First-principles data

At the vdW-DF-cx level, h-boron nitride (space group P6_3/mmc, No. 194) shows a magnetization M of 0.00 μB per atom. At the DFT-r2SCAN level, Mn2Fe3CoB2 (space group Amm2, No. 38) shows a mass per unit volume of 7.44 g/cm³, an energy of cohesion of 4.94 eV per atom and a N(EF) of 0.398 per eV per atom. At the r2SCAN+rVV10 level, Pb2PdI6 (space group P2_1/c, No. 14) shows an average volume per atom of 36.1 Å³/atom. At the r2SCAN+rVV10 level, YAg3Cl6 (space group R3, No. 146) shows an average volume per atom of 24.4 Å³/atom. According to DFT-r2SCAN, Ba4HgCdP4 (space group Cm, No. 8) has a r2SCAN electronic dielectric constant of 9.58. According to DFT-r2SCAN, Lu2MnFeO6 (space group P21/c) has a magnetization M of 0.40 μB per atom. At the DFT-r2SCAN level, NaMgNbO4 (space group C2, No. 5) shows a magnetization M of 0.00 μB per atom. At the vdW-DF-cx level, Li2CuTaSe4 (space group I222) shows an average volume per atom of 22.8 Å³/atom. According to DFT-r2SCAN, TaO (space group Fm-3m) has an enthalpy of formation of -0.97 eV per atom. At the DFT-HSE06 level, Rb2ZrAs2 (space group Ibam) shows an average volume per atom of 37.4 Å³/atom. According to DFT-PBE, Ce2IrIn8 (space group P4/mmm, No. 123) has a bulk modulus of 64 GPa. Experimentally, it has a bulk modulus of 69.4 GPa (tetragonal Ho2CoGa8 type, powder, 295 K, high-pressure x-ray diffraction). According to r2SCAN+rVV10, Rb3BP2 (space group C2/c) has an average volume per atom of 31.8 Å³/atom. As measured, it has a volume of 32.33 Å³/atom (diffraction). According to DFT-r2SCAN, ScCoAl2 (space group Cmcm, No. 63) has a bulk modulus of 114 GPa. At the r2SCAN+U level, MnO(OH)2 (manganese(IV) oxyhydroxide) (space group P1, No. 1) shows an enthalpy of formation of -1.44 eV per atom. At the DFT-r2SCAN level, Ca2PaSi6 (space group R3m) (remark: the magnetic order is undecided) shows a magnetization M of 0.00 μB per atom. According to DFT-r2SCAN, PtBe (space group P63/mmc) has an enthalpy of formation of -0.58 eV per atom. According to DFT-r2SCAN, B3O4F (space group Cmc2_1, No. 36) has a calculated direct gap Eg^dir of 8.49 eV. According to DFT-r2SCAN, Pa4Sb3 (space group I-43d, No. 220) has a mass per unit volume of 10.80 g/cm³, an energy above the convex hull of competing phases of 85 meV atom⁻¹, an energy of cohesion of 5.22 eV per atom and a N(EF) of 1.21 per eV per atom. At the DFT-r2SCAN level, ScRuSn (space group P-62m, No. 189) shows an average volume per atom of 18.8 Å³/atom. According to r2SCAN+U+rVV10, Cu2CoO3 (space group Pmmn, No. 59) has a largest atomic magnetic moment of 2.55 Bohr magnetons, a saturation magnetization of 0.00 T and a FM stabilisation energy against the most favourable competing order of -93 meV per magnetic atom. According to DFT-r2SCAN, GdIr3B2 (space group P6/mmm) (remark: the magnetic order is undecided) has a magnetization M of 1.21 μB per atom. According to DFT-r2SCAN, Mn2FeO4 (space group I41/amd) has a magnetization M of 0.57 μB per atom. When Mn2FeO4 (spinel) is measured, the saturation moment per atom is 0.221 μB. At the r2SCAN+rVV10 level, KGe2I5 (space group I4/mcm, No. 140) shows an enthalpy of formation of -0.60 eV per atom. At the DFT-HSE06 level, RhVO4 (rhodium vanadate) (space group P-1, No. 2) shows a calculated band gap of 0.99 eV.